Compound & Symmetry & System & Method & Remark & Result & experimental value \\
\hline
SnIn$_2$ZnP$_4$ & I$\bar{4}$ & temperature: 300 & r²SCAN+rVV10 & - & maximum directional lattice thermal conductivity at 300 K from the Boltzmann transport equation with r2SCAN 41.31 W/mK; lattice contribution to the thermal conductivity at 300 K (directional average, single isotope per element, r2SCAN + BTE) 42.79 W/mK; four-phonon scattering rate of heat-carrying phonons normalized to their total rate at 300 K (Boltzmann equation, r2SCAN functional) 21.4 %; phonon mean free path at which the normalized cumulative κ$_L$ reaches 0.5 (BTE with r2SCAN, T = 300 K) 503.2 nm; lattice contribution to the thermal conductivity along a at 300 K (Boltzmann transport, r2SCAN functional) 41.31 W/mK; lattice contribution to the thermal conductivity along b at 300 K (Boltzmann transport, r2SCAN meta-GGA) 41.31 W/mK & - \\
spinel Rh$_2$MgO$_4$ & Fd$\bar{3}$m & temperature: 300 & DFT-r2SCAN & - & maximum directional lattice thermal conductivity at 300 K from the Boltzmann transport equation with r2SCAN 55.92 W/mK; lattice contribution to the thermal conductivity at 300 K (directional average, single isotope per element, r2SCAN + BTE) 56.21 W/mK; four-phonon scattering rate of heat-carrying phonons normalized to their total rate at 300 K (Boltzmann equation, r2SCAN functional) 2.7 %; phonon mean free path at which the normalized cumulative κ$_L$ reaches 0.5 (BTE with r2SCAN, T = 300 K) 205.7 nm; lattice contribution to the thermal conductivity along a at 300 K (Boltzmann transport, r2SCAN functional) 55.92 W/mK; lattice contribution to the thermal conductivity along b at 300 K (Boltzmann transport, r2SCAN meta-GGA) 55.92 W/mK & - \\
VPS$_3$ & C2/m & temperature: 300 & r²SCAN+rVV10 & without scattering by spins & maximum directional lattice thermal conductivity at 300 K from the Boltzmann transport equation with r2SCAN 29.26 W/mK; lattice contribution to the thermal conductivity at 300 K (directional average, single isotope per element, r2SCAN + BTE) 19.80 W/mK; lattice contribution to the thermal conductivity along a at 300 K (Boltzmann transport, r2SCAN functional) 29.26 W/mK; lattice contribution to the thermal conductivity along b at 300 K (Boltzmann transport, r2SCAN meta-GGA) 27.22 W/mK; r2SCAN BTE lattice thermal conductivity along c at 300 K 4.77 W/mK & - \\
ZrGeO4 & I41/amd & temperature: 300 & DFT-r2SCAN & - & maximum directional lattice thermal conductivity at 300 K from the Boltzmann transport equation with r2SCAN 15.72 W/mK; lattice contribution to the thermal conductivity at 300 K (directional average, single isotope per element, r2SCAN + BTE) 14.17 W/mK; four-phonon scattering rate of heat-carrying phonons normalized to their total rate at 300 K (Boltzmann equation, r2SCAN functional) 4.7 %; phonon mean free path at which the normalized cumulative κ$_L$ reaches 0.5 (BTE with r2SCAN, T = 300 K) 35.8 nm; lattice contribution to the thermal conductivity along a at 300 K (Boltzmann transport, r2SCAN functional) 13.07 W/mK; lattice contribution to the thermal conductivity along b at 300 K (Boltzmann transport, r2SCAN meta-GGA) 13.07 W/mK & - \\
Sc$_2$O$_3$ & R$\bar{3}$c & temperature: 300 & DFT-r2SCAN & - & maximum directional lattice thermal conductivity at 300 K from the Boltzmann transport equation with r2SCAN 15.83 W/mK; lattice contribution to the thermal conductivity at 300 K (directional average, single isotope per element, r2SCAN + BTE) 15.80 W/mK; four-phonon scattering rate of heat-carrying phonons normalized to their total rate at 300 K (Boltzmann equation, r2SCAN functional) 3.5 %; phonon mean free path at which the normalized cumulative κ$_L$ reaches 0.5 (BTE with r2SCAN, T = 300 K) 51.6 nm; lattice contribution to the thermal conductivity along a at 300 K (Boltzmann transport, r2SCAN functional) 15.83 W/mK; lattice contribution to the thermal conductivity along b at 300 K (Boltzmann transport, r2SCAN meta-GGA) 15.83 W/mK & Sc2O3 (Ia-3): thermal conductivity = 17 W/(m K) (polycrystal, 300 K) \\
ZnHgTe$_2$ & R3m & temperature: 300 & DFT-r2SCAN & - & maximum directional lattice thermal conductivity at 300 K from the Boltzmann transport equation with r2SCAN 1.86 W/mK; lattice contribution to the thermal conductivity at 300 K (directional average, single isotope per element, r2SCAN + BTE) 1.69 W/mK; four-phonon scattering rate of heat-carrying phonons normalized to their total rate at 300 K (Boltzmann equation, r2SCAN functional) 28.3 %; phonon mean free path at which the normalized cumulative κ$_L$ reaches 0.5 (BTE with r2SCAN, T = 300 K) 16.4 nm; lattice contribution to the thermal conductivity along a at 300 K (Boltzmann transport, r2SCAN functional) 1.86 W/mK; lattice contribution to the thermal conductivity along b at 300 K (Boltzmann transport, r2SCAN meta-GGA) 1.86 W/mK & - \\
2H-SiC & - & temperature: 300 & r²SCAN+rVV10 & - & maximum directional lattice thermal conductivity at 300 K from the Boltzmann transport equation with r2SCAN 515.98 W/mK; lattice contribution to the thermal conductivity at 300 K (directional average, single isotope per element, r2SCAN + BTE) 555.48 W/mK; four-phonon scattering rate of heat-carrying phonons normalized to their total rate at 300 K (Boltzmann equation, r2SCAN functional) 1.2 %; phonon mean free path at which the normalized cumulative κ$_L$ reaches 0.5 (BTE with r2SCAN, T = 300 K) 987.3 nm; lattice contribution to the thermal conductivity along a at 300 K (Boltzmann transport, r2SCAN functional) 515.98 W/mK; lattice contribution to the thermal conductivity along b at 300 K (Boltzmann transport, r2SCAN meta-GGA) 515.98 W/mK & SiC (6H, P63mc): thermal conductivity = 4.9 W/(cm K) (single crystal, in the basal plane, 300 K, n-type, N impurity 1e17 per cm3, longitudinal heat flow) \\
SiSeS & I4$_1$/a & temperature: 300 & DFT-r2SCAN & - & maximum directional lattice thermal conductivity at 300 K from the Boltzmann transport equation with r2SCAN 1.18 W/mK; lattice contribution to the thermal conductivity at 300 K (directional average, single isotope per element, r2SCAN + BTE) 0.94 W/mK; four-phonon scattering rate of heat-carrying phonons normalized to their total rate at 300 K (Boltzmann equation, r2SCAN functional) 24.0 %; phonon mean free path at which the normalized cumulative κ$_L$ reaches 0.5 (BTE with r2SCAN, T = 300 K) 10.1 nm; lattice contribution to the thermal conductivity along a at 300 K (Boltzmann transport, r2SCAN functional) 1.18 W/mK; lattice contribution to the thermal conductivity along b at 300 K (Boltzmann transport, r2SCAN meta-GGA) 1.18 W/mK & - \\
Tm$_3$O$_4$F & R$\bar{3}$m & temperature: 300 & DFT-r2SCAN & - & maximum directional lattice thermal conductivity at 300 K from the Boltzmann transport equation with r2SCAN 3.80 W/mK; lattice contribution to the thermal conductivity at 300 K (directional average, single isotope per element, r2SCAN + BTE) 3.40 W/mK; four-phonon scattering rate of heat-carrying phonons normalized to their total rate at 300 K (Boltzmann equation, r2SCAN functional) 15.0 %; phonon mean free path at which the normalized cumulative κ$_L$ reaches 0.5 (BTE with r2SCAN, T = 300 K) 10.5 nm; lattice contribution to the thermal conductivity along a at 300 K (Boltzmann transport, r2SCAN functional) 3.80 W/mK; lattice contribution to the thermal conductivity along b at 300 K (Boltzmann transport, r2SCAN meta-GGA) 3.80 W/mK & - \\
Sn$_2$PdTl$_2$Rb$_2$Te$_9$ & Fmmm & temperature: 300 & r²SCAN+rVV10 & - & maximum directional lattice thermal conductivity at 300 K from the Boltzmann transport equation with r2SCAN 0.63 W/mK; lattice contribution to the thermal conductivity at 300 K (directional average, single isotope per element, r2SCAN + BTE) 0.47 W/mK; four-phonon scattering rate of heat-carrying phonons normalized to their total rate at 300 K (Boltzmann equation, r2SCAN functional) 15.7 %; phonon mean free path at which the normalized cumulative κ$_L$ reaches 0.5 (BTE with r2SCAN, T = 300 K) 11.6 nm; lattice contribution to the thermal conductivity along a at 300 K (Boltzmann transport, r2SCAN functional) 0.40 W/mK; lattice contribution to the thermal conductivity along b at 300 K (Boltzmann transport, r2SCAN meta-GGA) 0.39 W/mK & - \\
Cd$_2$SrSb$_2$ & P$\bar{3}$m1 & temperature: 300 & r²SCAN+rVV10 & - & maximum directional lattice thermal conductivity at 300 K from the Boltzmann transport equation with r2SCAN 2.97 W/mK; lattice contribution to the thermal conductivity at 300 K (directional average, single isotope per element, r2SCAN + BTE) 2.64 W/mK; four-phonon scattering rate of heat-carrying phonons normalized to their total rate at 300 K (Boltzmann equation, r2SCAN functional) 13.5 %; phonon mean free path at which the normalized cumulative κ$_L$ reaches 0.5 (BTE with r2SCAN, T = 300 K) 50.5 nm; lattice contribution to the thermal conductivity along a at 300 K (Boltzmann transport, r2SCAN functional) 2.97 W/mK; lattice contribution to the thermal conductivity along b at 300 K (Boltzmann transport, r2SCAN meta-GGA) 2.97 W/mK & thermal conductivity = 2 W/(m K) (polycrystal, 300 K, less the electrons' part) \\
ScTiSbO6 & P42nm & temperature: 300, grain: 20 & DFT-r2SCAN & - & maximum directional lattice thermal conductivity at 300 K from the Boltzmann transport equation with r2SCAN 12.88 W/mK; lattice contribution to the thermal conductivity at 300 K (directional average, single isotope per element, r2SCAN + BTE) 12.64 W/mK; four-phonon scattering rate of heat-carrying phonons normalized to their total rate at 300 K (Boltzmann equation, r2SCAN functional) 3.5 %; phonon mean free path at which the normalized cumulative κ$_L$ reaches 0.5 (BTE with r2SCAN, T = 300 K) 50.8 nm; lattice contribution to the thermal conductivity along a at 300 K (Boltzmann transport, r2SCAN functional) 12.43 W/mK; lattice contribution to the thermal conductivity along b at 300 K (Boltzmann transport, r2SCAN meta-GGA) 12.43 W/mK & - \\
B1 AlN & - & temperature: 300, grain: 20 & DFT-r2SCAN & - & maximum directional lattice thermal conductivity at 300 K from the Boltzmann transport equation with r2SCAN 75.25 W/mK; lattice contribution to the thermal conductivity at 300 K (directional average, single isotope per element, r2SCAN + BTE) 75.29 W/mK; four-phonon scattering rate of heat-carrying phonons normalized to their total rate at 300 K (Boltzmann equation, r2SCAN functional) 5.7 %; phonon mean free path at which the normalized cumulative κ$_L$ reaches 0.5 (BTE with r2SCAN, T = 300 K) 66.5 nm; lattice contribution to the thermal conductivity along a at 300 K (Boltzmann transport, r2SCAN functional) 75.25 W/mK; lattice contribution to the thermal conductivity along b at 300 K (Boltzmann transport, r2SCAN meta-GGA) 75.25 W/mK & AlN (P63mc): thermal conductivity = 285 W/(m K) (300 K) \\
alpha-MgH2 & P42/mnm & - & DFT-r2SCAN & - & maximum directional lattice thermal conductivity at 300 K from the Boltzmann transport equation with r2SCAN 47.69 W/mK; r2SCAN gain in phonon thermal conductivity at 300 K with all elements monoisotopic 17.3 % & - \\
zinc-blende ZnO & - & temperature: 300 & DFT-r2SCAN & - & maximum directional lattice thermal conductivity at 300 K from the Boltzmann transport equation with r2SCAN 53.15 W/mK; lattice contribution to the thermal conductivity at 300 K (directional average, single isotope per element, r2SCAN + BTE) 59.73 W/mK; four-phonon scattering rate of heat-carrying phonons normalized to their total rate at 300 K (Boltzmann equation, r2SCAN functional) 13.6 %; phonon mean free path at which the normalized cumulative κ$_L$ reaches 0.5 (BTE with r2SCAN, T = 300 K) 123.4 nm; lattice contribution to the thermal conductivity along a at 300 K (Boltzmann transport, r2SCAN functional) 53.15 W/mK; lattice contribution to the thermal conductivity along b at 300 K (Boltzmann transport, r2SCAN meta-GGA) 53.15 W/mK & ZnO (wurtzite, P63mc): thermal conductivity = 60 W/(m K) (in the basal plane) \\
Li$_2$Si$_3$O$_7$ & Cmc2$_1$ & temperature: 300 & DFT-r2SCAN & - & maximum directional lattice thermal conductivity at 300 K from the Boltzmann transport equation with r2SCAN 4.53 W/mK; lattice contribution to the thermal conductivity at 300 K (directional average, single isotope per element, r2SCAN + BTE) 3.64 W/mK; four-phonon scattering rate of heat-carrying phonons normalized to their total rate at 300 K (Boltzmann equation, r2SCAN functional) 25.0 %; phonon mean free path at which the normalized cumulative κ$_L$ reaches 0.5 (BTE with r2SCAN, T = 300 K) 10.4 nm; lattice contribution to the thermal conductivity along a at 300 K (Boltzmann transport, r2SCAN functional) 3.18 W/mK; lattice contribution to the thermal conductivity along b at 300 K (Boltzmann transport, r2SCAN meta-GGA) 3.14 W/mK & - \\